Formula, Symmetry, System, Functional, Remark, net magnetization [μ_B/atom], observed
Fe6Co2NiPd3, C2/m, -, DFT-LDA, -, 1.70, -
nickelous oxide, R-3m, -, r²SCANh, -, 0.00, -
ilmenite nickel titanium trioxide, R-3, "under uniaxial strain of +4.5% in the [1-100] direction, other dimensions fixed", GGA-PBEsol, not the ground state, 0.40, "unstrained NiTiO3 (R-3): saturation moment per atom = 0.446 μB (in a saturating field, 1.5 K, pulsed-field magnetisation)"
Fe2RuAl3, P4/mmm, -, PBEsol+SOC, -, 0.26, -